Computed values

Formula; Space group; System; Theory; Remark; Result; experiment
Hf2PbSiO8; #35; -; DD-r2SCANH; -; computed E_gap 3.69 eV; -
Ga2SbBi; I-42d; -; r2SCAN; -; ΔE_f -0.12 eV/atom; -
intermetallic MoIr2; #63; -; r2SCAN; -; N(E) within ~0.2 eV of E_F 0.633 states/eV per atom; -
B8 aluminum arsenide; -; -; PET-OMat-S (machine-learned potential); -; average volume per atom 18.7 A^3/atom; AlAs (F-43m): volume 22.67 Å³/atom (diffraction)
germanium; #65; -; LDA; -; average volume per atom 18.0 A^3/atom; Ge (Fd-3m): volume 22.63 Å³/atom (diffraction)
wurtzite BeS; P63mc; at 1.5 GPa; r2SCAN; -; "lattice parameter a 3.419 Å; lattice constant c 5.639 Å; mass density 2.389 g/cm3; average nearest-neighbor distance 2.098 Å; d_min(S–first shell) 2.098 Å; distance from sulfur to the furthest atom in its first coordination sphere 2.108 Å"; BeS (cubic, F-43m) at ambient pressure: density 2.37 g/cm³ (theoretical density)
rubidium mercury selenide Rb2HgSe; #225; -; SevenNet-0 (machine-learned potential); without LO-TO splitting; highest phonon wavenumber at q = 0 (without LO–TO splitting) 76 cm^-1; -
strontium calcium aluminum oxide SrCaAl4O8; #216; -; MGGAC; -; conduction-band effective mass 0.37 m_e; -
M-type lutetium tantalate; -; -1% uniaxial strain parallel to [001]; PBEsol; -; "lowest q = 0 optical phonon frequency ν_opt (minus sign if imaginary) 103.0 cm^-1; mean electronic dielectric constant ε_∞ 4.821; static refractive index n(0) averaged over directions 2.196"; unstrained LuTaO4 (M'-type fergusonite, P2/a, P2/c): electronic permittivity 4.18 (ceramic, 300 K, infrared reflectivity fit)
Mg3IrGa3Ge2; P-62m; -; HSE06; -; average volume per atom 17.6 A^3/atom; -
Ga5NP3As; #44; -; v2-sregTM; -; conduction-band effective mass 0.11 m_e; -
RbMgScCl6; P312; -; HSE06; -; computed E_gap 5.78 eV; -
intermetallic ScPdAuSn; #216; -; PBEsol; without LO-TO splitting; highest phonon wavenumber at q = 0 (without LO–TO splitting) 192 cm^-1; -
Na2In3Cl5; C2/m; -; r2SCAN; -; "mass density 3.406 g/cm3; average nearest-neighbor distance 2.861 Å; b 4.196 Å; conventional unit cell angle β 120.4 degrees; mean bond length at the Cl site for 6-fold coordination 3.048 Å"; -
hexagonal boron nitride; -; -; DD-RSH-CAM; -; computed E_gap 6.60 eV; band gap 6.4 eV (hexagonal, approximate)
indium gallium aluminum phosphide InGaAl3P5; #44; biaxial ε_∥ = -0.5%, (001) plane; r2SCAN; -; static ε_r 10.4; -